DFT results

B4C2Cr5 in Cmmm, #65
functional: GGA-PBE
net spin moment: 0.00 μB/atom

Ir2Mn2SiSn in Pmn2_1, #31, +2% biaxial strain in the (001) plane, other dimensions held
functional: GGA-PBE
net spin moment: 1.28 μB/atom

CoGeO4Zn in Pnma, #62
functional: PBE+U
net spin moment: 0.00 μB/atom

CoO in R-3m, #166, on the lattice of MnO
functional: GGA-PBE
net spin moment: 0.00 μB/atom

CrNiP in Pnma, #62
functional: GGA-PBE
net spin moment: 0.86 μB/atom
experiment: net moment = 0.272 μB/atom (with 9.7% by weight of a second CrNiP phase, at 4.2 K, from an Arrott plot of magnetisation, on a polycrystal)

Se4SnV, nanosheet
functional: GGA-PBE
net spin moment: 0.16 μB/atom

RhCo in P3m1
functional: LDA
net spin moment: 0.95 μB/atom

Ba2S6SiV in P-3m1, #164
functional: GGA-PBE
net spin moment: 0.10 μB/atom

SbVP2Cl2 in P-6m2, on the lattice of SbVP2Br2
functional: LDA
net spin moment: 0.00 μB/atom

OSV in Pmn2_1, #31
functional: GGA-PBEsol
net spin moment: 0.24 μB/atom

S5Se3VW3 in P3m1, #156
functional: HSE
net spin moment: 0.08 μB/atom

Lu2CoIn3 in P63/mmc, +2.4% uniaxial strain along [0001], other dimensions held
functional: GGA-PBEsol
net spin moment: 0.04 μB/atom

CoNiPt in I4mm, #107
functional: GGA-PBEsol
net spin moment: 0.97 μB/atom

ClFeO in P2/c, #13, +0.5% uniaxial strain along [100]
functional: LDA
net spin moment: 0.00 μB/atom

Cl2Cu, nanosheet
functional: r²SCAN
net spin moment: 0.00 μB/atom

Ni in Im-3m, #229
functional: LDA
net spin moment: 0.34 μB/atom
experiment: Ni (bcc, Im-3m): saturation moment per atom = 0.52 μB (film, grown on GaAs(100), thickness up to 3.5 nm)

magnetite (Fe3O4)
functional: GGA-PBE
remark: not the ground state
net spin moment: 1.93 μB/atom
experiment: saturation moment per atom = 0.586 μB (inverse spinel, low temperature)

Fe8Pt4Sn4Si in I4/m
functional: GGA-PBE
net spin moment: 1.11 μB/atom

PtNiCu2 in Pmm2
functional: GGA-PBE
net spin moment: 0.06 μB/atom

Fe3Ni5Pt2 in C2/m, #12, +1.5% biaxial strain in the (001) plane
functional: GGA-PBE
net spin moment: 1.22 μB/atom

HfVC in P3m1
functional: GGA-PBEsol
net spin moment: 0.13 μB/atom

SbVSe4 in P-6m2
functional: PBE+D3(BJ)
net spin moment: 0.15 μB/atom

LiMnO2 in P-1, #2, -4.5% biaxial strain in the (001) plane
functional: HSE
net spin moment: 0.00 μB/atom

GdO in R3m, #160
functional: GGA-PBE
net spin moment: 0.00 μB/atom